Compound	Space group	Theory	Result	observed
Cs3Ac(PO4)2	P21/m	DFT (r2SCAN)	electric field gradient Vzz at Ac -21.2 ×10²¹ V/m²; Ac quadrupolar asymmetry parameter ηQ 0.20	-
NbNiPt2	Pmmn	DFT (r2SCAN)	mean atomic volume 14.5 Å3/atom	-
KLi2As	Pmmn	r²SCAN shifted to the HSE06 gap	static refractive index n(0) 2.39; optical permittivity ε_opt 5.71; n(589 nm) 2.76; Δn (long-wavelength limit) 0.076; Δn at 589 nm 0.306; absorption threshold for vertical transitions at α = 1 μm⁻¹ 1.91 eV	-
Ac2PH2Br	P-3m1	DFT (r2SCAN)	electron density-of-states effective mass 0.40 m_e; conduction band effective density of states Nc at 300 K 6.4e+18 cm⁻³; CB1–CB2 separation 0.78 eV; effective mass of holes 0.56 m_e; valence-band density-of-states effective mass 1.1 m_e; valence-band effective DOS at 300 K 3.1e+19 cm⁻³	-
Pd9Au2Sb	P4/mmm	DFT (r2SCAN)	plasma frequency 3.23 eV; root-mean-square Fermi velocity 2.95 ×10⁵ m/s; ρ·λ 16.2 ×10⁻¹⁶ Ω m²; minimum unscreened plasma frequency 3.21 eV; max. plasma freq. 3.26 eV; ρλ along the most favorable axis 14.8 ×10⁻¹⁶ Ω m²	-
T1-phase sodium niobium oxide	-	DFT (r2SCAN)	electric field gradient Vzz at Nb 0.27 ×10²¹ V/m²; Nb quadrupolar asymmetry parameter ηQ 0.78; modulus of the niobium nuclear quadrupole coupling e²Qq/h 2.13 MHz; highest nuclear quadrupole resonance frequency of niobium 0.336 MHz	NaNbO3 (Pmc21): field gradient asymmetry 0.7 (for Nb, give or take 0.1, by nuclear magnetic resonance), quadrupole coupling 20.3 MHz (for Nb, for ⁹³Nb, by nuclear magnetic resonance)
CuV2Te4	Pm	DFT (r2SCAN)	Fermi-level density of states 0.44 per eV per atom	-
Rb5CuO2(CO3)	Pmm2	DFT (r2SCAN)	electron effective mass m* 0.85 m_e	-
CeCoGa5	P4/mmm	DFT (r2SCAN)	formation enthalpy -0.43 eV atom⁻¹	-
potassium pentafluorotellurate	Pbcm	DFT (r2SCAN)	potassium 3p occupation number per atom 6.0; K 3p-band center vs. VBM (occupied states) -10.04 eV; tellurium 5s occupation number per atom 1.5; Te 5s-band center vs. VBM (occupied states) -7.38 eV; tellurium 5p occupation number per atom 1.5; Te 5p-band center vs. VBM (occupied states) -4.25 eV	-
NaLa2USe6	R3	r²SCAN+rVV10	formation enthalpy -1.79 eV atom⁻¹	-
La2UZrN4	P2/m	DFT (r2SCAN)	calculated band gap including spin-orbit coupling 0.00 eV	-